HSE03 predicts that antimony on the arsenic site in Ca3AsClBr2 in P4/mmm (1 in 4) has a calculated maximum gap around the Fermi energy of 2.347 eV and a calculated HOMO-LUMO gap of 2.347 eV. evGW@r2SCAN gives Ba4PtO6 in R-3c a calculated maximum gap around the Fermi energy of 3.337 eV and a calculated HOMO-LUMO gap of 3.337 eV. MS2 predicts that GaAl4B3P8 in Cm has a calculated maximum gap around the Fermi energy of 1.185 eV and a calculated HOMO-LUMO gap of 1.185 eV. LDA+U gives Li2CuAsS4 in I-42m a calculated maximum gap around the Fermi energy of 1.243 eV and a calculated HOMO-LUMO gap of 1.243 eV. MS2 predicts that tungstic oxide in Pm-3m has a calculated maximum gap around the Fermi energy of 0.619 eV and a calculated HOMO-LUMO gap of 0.619 eV. As measured, WO3 (phase not stated) has a band gap of 2.7 eV (indirect, approximate). HISS predicts that a neutral vacant hafnium site in HfSeH2 in R-3m (32-atom cell) (remark: doubtful: the moment doesn't fit the electron count, so bands are partly filled on this k-mesh) has a calculated maximum gap around the Fermi energy of 0.406 eV, a calculated HOMO-LUMO gap of 0.000 eV, a total spin magnetic moment of the cell of 0.750 μB and a largest single-site spin moment (m_max) of 0.547 μB. DD-PBE0 predicts that gold on the magnesium site (site 1 of 3) in Mg2ZnO3 in Cmmm (1 in 16) has a calculated maximum gap around the Fermi energy of 3.433 eV, a calculated HOMO-LUMO gap of 3.433 eV, a total spin magnetic moment of the cell of 1 μB and a largest single-site spin moment (m_max) of 0.550 μB. r2SCAN+D3(BJ) predicts that bromine on the fluorine site in NaLi2MoF6 in R-3 (1 in 24) has a calculated maximum gap around the Fermi energy of 2.818 eV and a calculated HOMO-LUMO gap of 2.818 eV. TPSSh gives a neutral vacant titanium site in Li2TiN2 in P-3m1 (45-atom cell) (remark: doubtful: the moment doesn't fit the electron count, so bands are partly filled on this k-mesh) a calculated maximum gap around the Fermi energy of 1.054 eV, a calculated HOMO-LUMO gap of 0.000 eV, a total spin magnetic moment of the cell of 3 μB and a largest single-site spin moment (m_max) of 0.351 μB. r²SCAN predicts that yttrium on the magnesium site in orthorhombic magnesium silicon nitride (1 in 8) has a calculated maximum gap around the Fermi energy of 3.950 eV and a calculated HOMO-LUMO gap of 0.112 eV. In the lab, undoped MgSiN2 (Pna21) shows a band gap of 5.6 eV (X-ray emission and absorption). GGA-PBEsol predicts that lead on the aluminum site in Sr3Al2As4 in C2/c (1 in 8) has a calculated maximum gap around the Fermi energy of 0.436 eV and a calculated HOMO-LUMO gap of 0.000 eV. HSE predicts that a neutral vacant zinc site (site 3 of 4) in HgZn2Te3 in Pm (24-atom cell) has a calculated maximum gap around the Fermi energy of 1.204 eV and a calculated HOMO-LUMO gap of 0.000 eV. r²SCAN gives MgCd4SeTe4 in Cm a calculated maximum gap around the Fermi energy of 1.367 eV and a calculated HOMO-LUMO gap of 1.367 eV. r²SCAN predicts that a neutral Ga-on-Al antisite in InGa4AlAs6 in Pm (48-atom cell) has a calculated maximum gap around the Fermi energy of 0.773 eV and a calculated HOMO-LUMO gap of 0.773 eV. HSE gives germanium on the aluminum site in LuAP in Imma (1 in 8) a calculated maximum gap around the Fermi energy of 6.194 eV and a calculated HOMO-LUMO gap of 0.000 eV. r²SCAN predicts that Pb substituting for Al (site 1 of 2) in InAl2P3 in R3 (1 in 16) has a calculated maximum gap around the Fermi energy of 0.946 eV and a calculated HOMO-LUMO gap of 0.212 eV. HSE gives tellurium on the iodine site in a sheet of InPbClI2 (25% Te) (remark: doubtful) a calculated maximum gap around the Fermi energy of 0.831 eV, a total spin magnetic moment of the cell of 0.203 μB and a largest single-site spin moment (m_max) of 0.061 μB. r2SCANh predicts that gold on the phosphorus site in wurtzite-derived Mg2PN3 (25% Au) has a calculated maximum gap around the Fermi energy of 2.364 eV, a calculated HOMO-LUMO gap of 1.159 eV, a total spin magnetic moment of the cell of 2 μB and a largest single-site spin moment (m_max) of 0.476 μB. In the lab, undoped Mg2PN3 (Cmc21) shows a band gap of 5.0 eV (powder, diffuse reflectance). DD-RSH-CAM predicts that germanium on the tin site in strontium orthostannate in Cmce (1 in 4) has a calculated maximum gap around the Fermi energy of 6.230 eV and a calculated HOMO-LUMO gap of 6.230 eV. When undoped Sr2SnO4 (Cmce) is measured, the optical gap is 4.6 eV (roughly, at an unstated temperature, by optical absorption). LDA predicts that Ga3SiCN3 in Pm has a calculated maximum gap around the Fermi energy of 2.596 eV and a calculated HOMO-LUMO gap of 2.596 eV. SOGGA gives Br substituting for At (2-fold site) in a sheet of LaAt3 (1 in 24) a calculated maximum gap around the Fermi energy of 1.824 eV and a calculated HOMO-LUMO gap of 1.824 eV. GGA-PBEsol gives Na2CdPbO4 in P2/m (remark: doubtful) a calculated maximum gap around the Fermi energy of 0.833 eV. GW (G0W0 from r2SCAN) gives a neutral Se vacancy (site 2 of 4) in MgHgSe2 in P1 (32-atom cell) a calculated maximum gap around the Fermi energy of 2.065 eV and a calculated HOMO-LUMO gap of 2.065 eV. DD-r2SCANH+SOC predicts that a neutral In-on-Sc antisite (site 2 of 2) in Sc2InAl2N5 in Imm2 (50-atom cell) has a calculated maximum gap around the Fermi energy of 3.018 eV and a calculated HOMO-LUMO gap of 3.018 eV. HSE gives indium on the silicon site in BeAg2SiTe4 in I-4 (1 in 4) a calculated maximum gap around the Fermi energy of 1.531 eV and a calculated HOMO-LUMO gap of 0.000 eV. GGA-PBEsol gives nitrogen on the oxygen site (2-fold site) in NaInGe2O6 in C2/c (1 in 24) (remark: doubtful) a calculated maximum gap around the Fermi energy of 1.245 eV. GGA-PBEsol gives a neutral vacant indium site (4-fold site) in barium indate in Pmm2 (36-atom cell) (remark: doubtful: the moment doesn't fit the electron count, so bands are partly filled on this k-mesh) a calculated maximum gap around the Fermi energy of 1.546 eV and a calculated HOMO-LUMO gap of 0.000 eV. Experimentally, Ba2In2O5 (Ima2) has an optical gap of 2.94 eV (at an unstated temperature, by diffuse reflectance spectroscopy, on a polycrystal). GGA-PBEsol predicts that lanthanum(III) oxide in R-3c has a calculated maximum gap around the Fermi energy of 3.681 eV and a calculated HOMO-LUMO gap of 3.681 eV. Experiment gives La2O3 (P-3m1) a band gap of 6.0 eV (indirect, approximate). HSE predicts that gallium on the lead site (site 2 of 2) in lead tetroxide in Pbam (1 in 12) has a calculated maximum gap around the Fermi energy of 1.508 eV and a calculated HOMO-LUMO gap of 0.000 eV. Experimentally, undoped Pb3O4 (P42/mbc) has a band gap of 2.1 eV (powder, optical). r2SCAN+D3(BJ)-ATM predicts that the neutral barium self-interstitial in NaBa4B3N6 in Im-3m (28-atom cell) has a calculated maximum gap around the Fermi energy of 1.129 eV and a calculated HOMO-LUMO gap of 0.000 eV. LDA predicts that a neutral vacant cesium site in Cs2NaCrF6 in Fm-3m (40-atom cell) has a calculated maximum gap around the Fermi energy of 2.035 eV and a calculated HOMO-LUMO gap of 0.000 eV. evGW0@r2SCAN predicts that Se2S in P2_1 has a calculated maximum gap around the Fermi energy of 2.626 eV and a calculated HOMO-LUMO gap of 2.626 eV.